Calculated properties

orthorhombic Lu2Te3 (space group Fddd) | r²SCAN+rVV10 | ΔHf: -1.6 eV per atom
tetragonal Li2MgGeO4 (space group P4122) | DFT-r2SCAN | calculated Eg: 5.1 eV [expt.: Li2MgGeO4 (orthorhombic Pmn2_1, Pmn21): band gap 5.47 eV (powder, 300 K, diffuse reflectance spectroscopy)]
trigonal BaGaSiH (11-20) (space group P3m1) | r²SCAN+rVV10 | IP: 3.6 eV
monoclinic HfO(TeO3) (space group P21/c), (100)-oriented surface | HSE06, with the vacuum from r²SCAN+rVV10 | HSE06 depth of the valence band maximum below the vacuum level: 6.36 eV | depth of the HSE06 conduction band minimum below the vacuum level: 1.44 eV
orthorhombic CeTaC2 (space group Pnma) | DFT-r2SCAN | ΔHf: -0.6 eV per atom
hexagonal Ba3NiGa (0001) (space group P-6m2), treated as non-magnetic | r²SCAN+rVV10 | surface energy γ: 0.3 J/m2
orthorhombic CaAuPb (021) (space group Pmmn) | DFT-r2SCAN | electron work function: 3.3 eV
tetragonal Ba3PbNd8Pd4O20 (space group I4/m), treated as non-magnetic | DFT-r2SCAN | density ρ: 7.77 g/cm^3
rhombohedral LaLuAl2O6 (space group R3) | DFT-r2SCAN | electronic part of the relative permittivity (εel): 4.10 | lowest optical phonon frequency at Γ: 102 cm^-1 | highest optical phonon frequency for q → 0 including the nonanalytic term: 762 cm^-1
defect chalcopyrite CdGa2Se4 (space group I-4) | HSE06+D3 | calculated direct gap Eg^dir: 2.50 eV | density ρ: 5.45 g/cm^3 | formation energy ΔEcp relative to the most competing phases: -17 meV per atom [expt.: smallest direct gap 2.32 eV (thiogallate, 300 K, allowed transition, optical), density 5.32 g/cm³ (defect chalcopyrite)]
SnSe:Na ([Na] = 10^18.25 cm⁻³, growth temperature 320 °C, anion share 1) | Our DFT code (r²SCAN) (remark: an upper limit) | log10 of the compensating charge concentration in cm⁻³: 12
monoclinic Zn2P2S6 (space group C2/m) | HSE06+D3 | magnetic moment: 0.0 μ_B/atom
Cs2AgBiCl6 double perovskite (space group Fm-3m) | a fit to the RPA's screening (on r²SCAN's bands) | range-separation parameter μ: 1.19 Å⁻¹
1T-Li2NiO2, face: (0 0 1) | r²SCAN, with faces that a learned potential relaxed and DFT didn't | formation energy of a 5 nm nanoparticle from MLIP-relaxed slabs (no DFT relaxation): -1.591 eV per atom
tetragonal CsPt4P3 (102) (space group P4/mmm) | r²SCAN+rVV10 | surface energy γ: 0.6 J/m2
Ba2ZnAsN (space group P21/m) | r²SCAN+rVV10 | density ρ: 5.54 g/cm^3 | formation energy ΔEcp relative to the most competing phases: -38 meV per atom | atomization energy per atom: 3.77 eV per atom
KAgMg2Cl6 (space group Pmc21), element: Ag, temperature: 600, vacancies: 0 | PET-MAD, by classical dynamics (remark: an upper limit) | log10 of the Ag tracer diffusivity (or its upper bound) at 600 K in the defect-free crystal from universal MLIP molecular dynamics: -7.69 cm²/s | log ionic conductivity log₁₀ σ_Ag at 600 K, or its upper bound, from universal-potential MD simulations of the ideal crystal: -3.59 S/cm
Hf2NbN3 (space group P63/mmc) | DFT-r2SCAN | magnetic moment: 0.0 μ_B/atom
tetragonal Zr2As3Se (space group P4/nmm) | a learned potential, on slabs that it relaxed and DFT didn't | weighted surface energy ⟨γ⟩ from the Wulff construction (slabs optimised with an ML potential, not with DFT): 0.87 J/m2 | surface area share of the dominant form in the equilibrium morphology (slabs relaxed by ML potential, not DFT): 41 % | equilibrium crystal shape (ECS) flatness (slabs relaxed by ML potential, not DFT): 1.72 | elongation of the Wulff polyhedron based on surface slabs relaxed by a machine-learned force field instead of DFT: 1 | sphericity Ψ of the Wulff construction from slabs optimized with a machine-learned interatomic potential and not with DFT: 0.86
400 nm thick Ga18In18N36 with a doping level of 1E17/cm³ and containing Li-O centers | HSE06 with charge correction, band edges from PBE+U corrected to HSE06 | energy level above the valence-band maximum (VBM): 0.7149 eV
Ti3SnN2 (space group P63/mmc) | DFT-r2SCAN | ΔHf: -1.4 eV per atom
cadmium ejected from its lattice site in AlP under an applied strain of +1.5% | PBEsol Born-Oppenheimer dynamics | threshold displacement energy (TDE): 6.21 eV
Pd5Au2Bi (space group I4/mmm) | r²SCAN+rVV10 | atomic volume: 16 A^3/atom
GaAs:Be ([Be] = 10^19.85 cm⁻³, growth temperature 850 °C, anion share 0.5) | VASP (PBEsol with hybrid band edges) | common logarithm of the number of holes per cubic centimeter: 19.84 | acceptor level measured from the valence-band edge: 0.0202 eV | supersaturation in energy terms: -0.100 eV